Calculated properties

* BaFe12O19 (barium hexaferrite) (space group P63/mmc, hexagonal): r²SCAN0 average volume per atom 10.7 Å^3/atom [observed: volume 10.55 Å³/atom (diffraction)]
* Na6Si3OS8 (space group P21/c, monoclinic): optB88-vdW average volume per atom 21.8 Å^3/atom
* Zn4Si2O7(OH)2·H2O (space group Imm2, orthorhombic): optB86b-vdW average volume per atom 11.6 Å^3/atom [observed: volume 11.48 Å³/atom (diffraction)]
* body-centered tetragonal niobium dioxide (space group I41/a, tetragonal): HSEsol average volume per atom 11.4 Å^3/atom [observed: volume 11.72 Å³/atom (diffraction)]
* Cs2CdGe3S8 (space group P212121, orthorhombic): AM05 average volume per atom 31.4 Å^3/atom [observed: volume 28.32 Å³/atom (293 K, diffraction)]
* cubic thallium(III) oxide: vdW-DF-cx average volume per atom 15.0 Å^3/atom [observed: volume 14.65 Å³/atom (diffraction)]
* Pt5Se4 (space group P21/c, monoclinic): vdW-DF-cx average volume per atom 18.6 Å^3/atom [observed: volume 18.35 Å³/atom (diffraction)]
* cubic ZrO2 (space group Fm-3m): RPBE average volume per atom 11.4 Å^3/atom [observed: volume 11.34 Å³/atom (diffraction)]
* Li2Pt3B (space group P4332, cubic): HSE average volume per atom 13.0 Å^3/atom [observed: volume 12.84 Å³/atom (diffraction)]
* B2 TmCd: AM05 average volume per atom 24.1 Å^3/atom [observed: volume 24.21 Å³/atom (diffraction)]
* LuMnO3 (space group P63cm): AM05 average volume per atom 11.7 Å^3/atom [observed: volume 12.04 Å³/atom (diffraction)]
* green phase BaYb2CuO5: r²SCANh average volume per atom 13.2 Å^3/atom [observed: volume 13.28 Å³/atom (diffraction)]